DFT results

DFT-r2SCAN run on YF3 (Pm-3m), (110) surface finished: surface energy = 0.80 J/m2
r²SCAN+DMFT at 600 K with a fixed double counting run on Co2VSn (Fm-3m) finished: daylight transmittance of a metal's 10 nm film by DMFT = 24 %, paramagnet's gap in DMFT's optics = 0.0 eV, weight of the conductivity under 0.5 eV by DMFT, as a share of the bands' = 77 %, absorption coefficient at 5000 nm by DMFT = 22.1 per μm, reflectance at 5000 nm by DMFT = 81 %, solar absorptance of a flat surface by DMFT = 40.6 %
DFT-PBEsol run on Ag2ZnSnTe4 (I-4), temperature: 300 (remark: without scattering by electrons) finished: lattice thermal conductivity in its best direction at 300 K by the Boltzmann equation in PBEsol = 2.27 W/(m K), mean lattice thermal conductivity with one isotope of each element at 300 K by the Boltzmann equation in PBEsol = 2.27 W/(m K), lattice thermal conductivity along a at 300 K by the Boltzmann equation in PBEsol = 2.27 W/(m K), lattice thermal conductivity along b at 300 K by the Boltzmann equation in PBEsol = 2.27 W/(m K), lattice thermal conductivity along c at 300 K by the Boltzmann equation in PBEsol = 2.22 W/(m K)
r²SCAN+rVV10 run on RbSr2BiO5 (Immm), (011)-oriented surface (remark: may be polar) finished: surface energy = 1.10 J/m2
r²SCAN+rVV10 run on Tm2RuSn2 (C2/m) finished: bulk modulus = 94 GPa
r²SCAN+U run on Ni4(PO4)3 (I-42d) finished: energy of formation = -1.93 eV/atom
DFT-r2SCAN run on Nb15MoO40F (C2) finished: shear modulus = 65 GPa, Young's modulus = 172 GPa
DD-RSH-CAM with spin-orbit coupling run on silver thioarsenate (Ag3AsS4) (Pmn2_1) finished: computed excess of the least direct gap over the band gap by DD-RSH-CAM = 0.00 eV
r²SCAN+rVV10 run on bismuth diselenide (BiSe2) (C2/m) finished: lattice thermal conductivity along a at 300 K by the Boltzmann equation in r2SCAN = 1.13 W/(m K), lattice thermal conductivity along b at 300 K by the Boltzmann equation in r2SCAN = 1.99 W/(m K), lattice thermal conductivity along c at 300 K by the Boltzmann equation in r2SCAN = 0.80 W/(m K), free path beyond which half of the heat is carried at 300 K by the Boltzmann equation in r2SCAN = 17.0 nm, mean lattice thermal conductivity with one isotope of each element at 300 K by the Boltzmann equation in r2SCAN = 1.21 W/(m K), share of the heat-carrying phonons' scattering that is by four-phonon collisions at 300 K by the Boltzmann equation in r2SCAN = 10.6 %
G0W0 with the Bethe-Salpeter equation (from r²SCAN) run on aluminum tetraoxycarbide (Al4CO4) (Cmc2_1) finished: energy of the lowest direct exciton by G0W0 and the Bethe-Salpeter equation = 5.84 eV, computed binding energy of the exciton that the optical gap counts = 0.58 eV
DFT-r2SCAN run on Mg2CdSe3 (Cmc21) finished: electronic permittivity by r2SCAN = 4.80
G0W0 with spin-orbit coupling run on TlLaS2 (R-3m) finished: computed band gap = 2.93 eV
r²SCAN+rVV10 run on Ac4P3S (Cmmm) finished: computed band gap = 0.00 eV
r²SCAN+rVV10 run on Pb7Bi4Se13 (C2/m) finished: volume = 29.1 Å³/atom; vs measured: volume = 28.80 Å³/atom (300 K, diffraction)
DFT-r2SCAN run on cubic boron arsenide (F-43m) finished: electron-phonon coupling λ with 0.1 holes per atom in r2SCAN = 0.37, logarithmic mean energy of the phonons that couple with 0.1 holes per atom in r2SCAN = 48.4 meV, superconducting temperature by anisotropic theory with 0.1 holes per atom in r2SCAN = 1.0 K, superconducting temperature with 0.1 holes per atom in r2SCAN = 1.1 K
DFT-r2SCAN run on Ti6Ga2N (P4/mmm) finished: energy of formation = -0.75 eV/atom